DFT results

Compound  Symmetry  experiment  Theory  Volume [Å³ per atom]
La₆Sn₃N₂  I4/mmm  -  r²SCAN  30.0
Li2Rh2C  P4/mmm  -  r²SCAN  12.7
CoPd₆Cu  Fm3̄m  -  r²SCAN  14.2
SrCa₇Zn₈O₁₆  Cm  -  r2SCANh  12.1
La11V4O26  P-1  -  r²SCAN  16.0
K2SiTe5  I4/mcm  -  r²SCAN  34.8
Y₄GaSe₃  Pm3̄m  -  r2SCAN+rVV10  24.1
WNiP₂  P6₃/mmc  -  r²SCAN  13.4
EuIrIn₂  Cmcm  -  r²SCAN  23.0
BiCuPtS₂  Cmc2₁  -  r²SCAN  20.0
MgCd₃Se₄  P4̄3m  -  r2SCAN+rVV10  27.8
La₂Ni₄Ge₃As  P4mm  -  r²SCAN  17.3
Pb₃(SeO₃)₂I₂  C2/c  -  r²SCAN  22.0
HfOS  P4/nmm  -  r²SCAN  13.5
Ti₅In₂O₂  Imma  -  GGA-PBEsol  15.4
Al₂SnTe  I4̄2d  -  HSE06+D3  29.0
monoclinic NaSbS₂  -  NaSbS2 (P-1): volume 23.95 Å³/atom (diffraction)  r²SCAN  24.3
CuSbTe2  Pnma  -  r2SCAN+rVV10  28.7
Lu₂₄Cu₂₃AlO₇₂  P1̄  -  r2SCAN+U  10.8
O'3-NaNiO2  C2/m  volume 9.98 Å³/atom (diffraction)  GGA-PBEsol  9.8
Rh6AgGa5  Cmmm  -  r²SCAN  13.8
La(CN₂)Cl  P2₁/m  volume 15.92 Å³/atom (diffraction)  r2SCAN+rVV10  15.8
Ba₃O  Cmme  -  r²SCAN  55.5
ErNi₂B  Pnma  -  r²SCAN  12.4
Sc2FeC2  C2/m  -  r²SCAN  13.4
HgCd₇Si₈As₄P₁₂  P1  -  r2SCANh  21.8
Mg2ZnTe3  Cmc21  -  r2SCAN+rVV10  31.6
Ba₂YCu₃O₇  Pmmm  volume 13.33 Å³/atom (diffraction)  r2SCAN+rVV10  13.1
LaI4  P-1  -  r2SCAN+rVV10  43.2
ZrMoGe  Pnma  -  r²SCAN  17.5
LuIn23Al8P32  P-42m  -  r2SCANh  24.3
CaYIO6  P-31c  -  r²SCAN  14.0